Calculated properties

GGA-PBEsol run on LaIrSiC (P4/nmm, No. 129) finished: theoretical band gap = 0.0 eV
SG4 run on TaNb2Au3 (P4/mmm) finished: theoretical band gap = 0.0 eV
HSE06+D3(BJ) run on C6Br4O6Ru2 (C2/m), at 2 GPa finished: theoretical band gap = 3.5 eV
GGA-PBEsol run on Ag2HgSnS2Se2 (Fmm2, No. 42), biaxial ε∥ = +2.4%, (001) plane finished: theoretical band gap = 0.0 eV
DD-PBE0 run on Ca2MgPAs (Cmc2_1, No. 36), under biaxial strain of +2.4% in the (010) plane, other dimensions fixed finished: theoretical band gap = 2.0 eV
HSE03 run on tetragonal yttrium dicarbide (I4/mmm, No. 139) finished: theoretical band gap = 0.0 eV [measured: band gap 0 eV (a metal, no gap)]
HSE run on Y3PtZn2 (P-3m1, No. 164), in the unit cell of Sc3PtZn2 finished: theoretical band gap = 0.0 eV
r²SCAN+SOC run on W2AlGaS8 (Cm, No. 8), strained +2.25% in shear between [010] and [100] (remark: doubtful: the gap is so narrow that the bands may be crossed or inverted) finished: theoretical band gap = 0.1 eV
GGA-PBEsol run on Li2Be2PBi (P4mm, No. 99) finished: theoretical band gap = 0.3 eV
r²SCAN run on AlPtCu4 (F-43m, No. 216), in the unit cell of MgPtCu4 finished: theoretical band gap = 0.0 eV
r²SCAN run on Hf2PtNiGe2 (R3m, No. 160), in the unit cell of Ti2PtNiGe2 finished: theoretical band gap = 0.9 eV
r²SCAN+D3(BJ) run on Pb2CdI6 (P-31m, No. 162), biaxial ε∥ = -1.5%, (0001) plane finished: theoretical band gap = 2.6 eV